Calculated properties

1. Mg2SiO4 [P-3m1], -1% uniaxial strain along [0001]: rigid-ion Morse (force field) lowest zone-center optical phonon frequency (negative if imaginary) 115.5 cm⁻¹
2. L10 PdZn [P4/mmm]: optB88-vdW in-plane ρ_0 × λ (⊥ c) 14.55 10⁻¹⁶ Ω m², ρλ product along [001] 7.324 10⁻¹⁶ Ω m²
3. spinel CoFe2O4 [Fd-3m]: PBEsol magnetic moment per atom 0.53 μB/atom [measured: saturation moment per atom 0.529 μB (spinel, 0 K)]
4. Co2Ni2Cu4Al7 [P3m1], -3.6% (0001) biaxial strain: EAM (force field) (remark: doubtful: it relaxed to a cell whose proportions differ from the given one's by over 8%) mean atomic volume 14.7 Å3/atom
5. MgYLuO4 [I4mm]: HSE06 calculated minimum direct band gap 4.966 eV
6. BiAlO2Te [I4mm]: SevenNet-l3i5 (machine-learned potential) elastic constant C11 136.8 GPa, elastic constant C12 54.64 GPa, elastic constant C13 5.25 GPa, elastic constant C33 8.86 GPa, elastic constant C44 -2.58 GPa
7. Gd2O2Se [P-3m1], -3.6% [0001] uniaxial strain: PBE mean lateral strain ε_lat 1.072 %
8. ordered ZnSe0.5S0.25Te0.25 [Pm], +0.75% (010) biaxial strain: HSE06@PBE calculated E_gap 1.61 eV
9. CaMg2Bi2 [P-3m1], +0.5% [1-100] uniaxial strain: PBEsol strain-induced change in total energy 0.126 meV per atom, uniaxial stress (+ tensile, − compressive) 0.293 GPa
10. rock salt ScS, (111)-plane biaxial strain: +4.5%, cell clamped out of plane: PBE mean nearest-neighbour distance 2.690 Å, distance from scandium to the closest atom in its first coordination shell 2.690 Å, largest Sc–ligand distance in the first coordination shell 2.690 Å
11. ordered Sn0.75Si0.25O2 [R-3], +1.6% (0001) biaxial strain: mBJ calculated minimum direct band gap 2.445 eV
12. MnFeNi2 [Pmmm]: PW91 magnetic moment per atom 0.00 μB/atom
13. WGe [P2_13]: PBE N(E) within ~0.4 eV of E_F 0.616 states/eV per atom, highest phonon frequency at q = 0 for the cell used in the calculation 287.8 cm⁻¹
14. NiSi2 [Fm-3m]: r2SCAN elastic constant C44 88.37 GPa, polycrystalline Poisson's ratio ν (Hill average) 0.338, polycrystalline longitudinal elastic wave velocity v_l 7.024 km s⁻¹, transverse acoustic velocity v_T in polycrystalline form 3.473 km s⁻¹, Debye characteristic temperature from elastic data 493.5 K
15. ordered PbHf0.5Ti0.5O3 [Amm2]: PBEsol density ρ 9.247 g/cm³, mean nearest-neighbour distance 2.041 Å, a 4.018 Å, b 7.986 Å, lattice constant c 8.247 Å, mean distance d_avg of the 6 nearest atoms from the Hf site 2.069 Å
16. NaLi2CuS2 [P-6m2]: PBE (remark: doubtful) direction-averaged hole mass m_h (harmonic mean) 0.588 m_e
17. ordered Sn0.5Ge0.25Si0.25O2 [P2/m]: PBEsol distance from oxygen to the closest atom in its first coordination shell 1.755 Å, largest O–ligand distance in the first coordination shell 2.279 Å
18. MnFeCo4Ni2 [P3m1], -1% (0001) biaxial strain: MEAM (force field) strain-induced change in total energy 2.536 meV per atom, direction-averaged in-plane stress σ_ip (positive for tension) -3.695 GPa
19. alpha-Al2O3 [R-3c], -1.2% (0001) biaxial strain: LDA (remark: doubtful) direction-averaged hole mass m_h (harmonic mean) 1.273 m_e
20. WN [P6_3mc], +1.2% (10-10) biaxial strain: PBE N(E) within ~0.2 eV of E_F 0.654 states/eV per atom, avg. Fermi velocity v_F 4.073 10⁵ m/s
21. LiNbO3 [P4mm]: HSE06@PBE (remark: doubtful: the cells may differ in a second way, such as a distortion that only some of them made, so their differences needn't come from the stated change) calculated E_gap 3.85 eV [measured: LiNbO3 (trigonal, R3c): band gap 4.2 eV (single crystal)]
22. TiWO5 [I4mm]: LDA calculated E_gap 0.62 eV
23. MnPd2 [Pnma]: MACE-MPA-0 (machine-learned potential) mean atomic volume 15.3 Å3/atom
24. Sr2ZnN2 [I4/mmm]: HSE06@PBE calculated E_gap 1.76 eV
25. ZnTiAg2 [Fm-3m]: r2SCAN N(E) within ~0.2 eV of E_F 0.466 states/eV per atom, avg. Fermi velocity v_F 4.407 10⁵ m/s
26. Ni4Al2BiSb [Pm]: AM05 mean atomic volume 14.7 Å3/atom
27. ordered Ga0.2Al0.8P [Imm2], -1% [010] uniaxial strain: r2SCAN direction-averaged hole mass m_h (harmonic mean) 0.338 m_e
28. ScSbSTe2 [R3m]: optB88-vdW formation enthalpy -0.90 eV atom⁻¹
29. Y2Mn2O7 [Fd-3m]: PBEsol mean atomic volume 10.9 Å3/atom [measured: volume 11.03 Å³/atom (diffraction)]
30. AlCu [Pm-3m]: r2SCAN (remark: doubtful: it includes the strain energy of another functional's geometry) formation enthalpy -0.16 eV atom⁻¹ [measured: AlCu (C2/m): formation enthalpy -9.8 kcal/mol (298 K)]
31. HfGe2NbO8 [C222]: PBE a 5.505 Å, b 10.20 Å, lattice constant c 5.504 Å, density ρ 5.853 g/cm³, mean nearest-neighbour distance 1.985 Å, distance from oxygen to the closest atom in its first coordination shell 1.964 Å
32. Mn2Co3NiO6 [C2/m]: PBE+U a 5.491 Å, b 9.045 Å, lattice constant c 5.977 Å, cell angle beta (conventional cell) 105.4 deg